{"formula": "C19H16BrOP", "sg": "P21", "xc": "hybrid DFT (HSE06)", "theoretical band-gap energy [eV]": 4.15}
{"formula": "orthorhombic Al4Sc3Y", "sg": "Pmma, orthorhombic", "xc": "DFT (r2SCAN)", "theoretical band-gap energy [eV]": 0.00}
{"formula": "Ba21Al40", "sg": "P31m", "xc": "DFT (r2SCAN)", "nearest-neighbour Al–Al distance [angstrom]": 2.64, "closest Ba–Al contact distance [angstrom]": 3.48}
{"formula": "BaTaO2N", "sg": "P4mm", "xc": "DFT (r2SCAN)", "bandgap (r2SCAN, SOC not included) [eV]": 1.78, "lab value": "BaTaO2N (cubic perovskite, Pm-3m): band gap 1.8 eV (powder, diffuse reflectance)"}